Calculated properties

With PBE, we obtain for WNbSi4 (C2/m, monoclinic) a lattice parameter a of 8.667 Å, a lattice constant b of 3.256 Å, a c-axis lattice parameter of 6.517 Å, a theoretical density of 7.577 g cm⁻³, a mean nearest-neighbour distance of 2.652 Å and a conventional-cell β of 112.0 °. Calculations on ZnCdMg2S4 (Pm, monoclinic) (biaxially strained by +2.25% in the (010) plane) with PBEsol yield a lattice parameter a of 7.028 Å, a lattice constant b of 3.892 Å, a c-axis lattice parameter of 7.069 Å, a theoretical density of 3.235 g cm⁻³, a mean nearest-neighbour distance of 2.414 Å and a minimum first-shell coordination distance d_min of Zn of 2.364 Å. With PBE+D3(BJ), we obtain for Bi2Sb2Se3Te3 (Cm, monoclinic) (uniaxial strain ε = -3% along [010]) a lattice parameter a of 19.81 Å, a lattice constant b of 4.084 Å, a c-axis lattice parameter of 7.347 Å, a theoretical density of 7.196 g cm⁻³, a mean nearest-neighbour distance of 2.913 Å and a minimum first-shell coordination distance d_min of Se of 2.801 Å. Calculations on NbZr2N3 (I4/mmm, tetragonal) with PBE yield a lattice parameter a of 3.204 Å, a c-axis lattice parameter of 13.66 Å, a theoretical density of 7.515 g cm⁻³, a mean nearest-neighbour distance of 2.236 Å, a minimum first-shell coordination distance d_min of Nb of 2.266 Å and a longest Nb–neighbour distance in the first coordination sphere of 2.294 Å. With PBEsol, we obtain for CrMgO4 (Cmcm, orthorhombic) (uniaxial strain ε = +1% along [001]) a lattice parameter a of 5.462 Å, a lattice constant b of 8.320 Å, a c-axis lattice parameter of 6.425 Å, a theoretical density of 3.192 g cm⁻³, a mean nearest-neighbour distance of 1.712 Å and a minimum first-shell coordination distance d_min of Mg of 2.064 Å. In experiments on CrMgO4 (Cmcm), a = 5.497, b = 8.368, c = 6.147 Å (diffraction, on the paper's own axes). Calculations on FeHf3Si3 (Pnma, orthorhombic) with PBE yield a lattice parameter a of 11.57 Å, a lattice constant b of 3.865 Å and a c-axis lattice parameter of 10.05 Å. Calculations on WMoO6 (P4mm) (at 1.5 GPa) with PBE yield a lattice parameter a of 5.323 Å, a c-axis lattice parameter of 4.020 Å, a theoretical density of 5.478 g cm⁻³, a mean nearest-neighbour distance of 1.821 Å, a longest W–neighbour distance in the first coordination sphere of 1.909 Å and a volume strain εV of -1.420 %. With r2SCAN, we obtain for Te (Pm-3m) a lattice parameter a of 3.187 Å, a theoretical density of 6.548 g cm⁻³, a mean nearest-neighbour distance of 3.187 Å, a minimum first-shell coordination distance d_min of Te of 3.187 Å and a longest Te–neighbour distance in the first coordination sphere of 3.187 Å. As measured, Te (amorphous) has a density of 6 g/cm³ (293 K). With PBE, we obtain for Pd3Rh3V2 (P63/mmc, hexagonal) a lattice parameter a of 5.442 Å and a c-axis lattice parameter of 8.853 Å. With PBE, we obtain for Y2SrSi2 (P4mm, tetragonal) (uniaxial strain ε = +2% along [001]) a lattice parameter a of 5.146 Å, a c-axis lattice parameter of 6.991 Å, a theoretical density of 2.884 g cm⁻³, a mean nearest-neighbour distance of 2.873 Å, a minimum first-shell coordination distance d_min of Si of 2.785 Å and a longest Si–neighbour distance in the first coordination sphere of 3.046 Å. With PBE, we obtain for a sheet of SbGaSe2Te a lattice parameter a of 3.959 Å, a lattice constant b of 7.014 Å, a mean nearest-neighbour distance of 2.721 Å and a vertical distance between the top and bottom atoms of 6.943 Å. Calculations on Mn2As (P4/nmm, tetragonal) (uniaxial strain ε = -1.2% along [110]) with PBEsol yield a lattice parameter a of 3.527 Å, a c-axis lattice parameter of 6.273 Å, a theoretical density of 7.868 g cm⁻³, a mean nearest-neighbour distance of 2.403 Å, a minimum first-shell coordination distance d_min of Mn of 2.397 Å and a longest Mn–neighbour distance in the first coordination sphere of 3.102 Å. Measurements on unstrained Mn2As (Cu2Sb type, P4/nmm) find a = 3.769, c = 6.278 Å. With PBE, we obtain for AlGaP2 (P3m1, trigonal) a lattice parameter a of 3.884 Å, a c-axis lattice parameter of 6.390 Å, a theoretical density of 3.155 g cm⁻³ and a mean nearest-neighbour distance of 2.382 Å. With PBEsol, we obtain for B19 WIr (Pmma) a lattice parameter a of 4.440 Å, a lattice constant b of 2.761 Å, a c-axis lattice parameter of 4.811 Å, a theoretical density of 21.17 g cm⁻³ and a mean nearest-neighbour distance of 2.714 Å. Experimentally, it has a = 4.452, b = 2.76, c = 4.811 Å (diffraction, on the paper's own axes). With PBE, we obtain for AlAuK2I6 (P4/mmm, tetragonal) (pressurized to 6 GPa) a lattice parameter a of 5.460 Å, a c-axis lattice parameter of 11.05 Å, a theoretical density of 5.360 g cm⁻³, a mean nearest-neighbour distance of 2.912 Å, a minimum first-shell coordination distance d_min of Al of 2.626 Å and a longest Al–neighbour distance in the first coordination sphere of 2.730 Å. Calculations on InPt2YP (P4/nmm, tetragonal) (pressurized to 10 GPa) with PBEsol yield a lattice parameter a of 4.257 Å, a c-axis lattice parameter of 9.897 Å, a theoretical density of 11.57 g cm⁻³, a mean nearest-neighbour distance of 2.578 Å, a minimum first-shell coordination distance d_min of Pt of 2.313 Å and a longest Pt–neighbour distance in the first coordination sphere of 2.604 Å.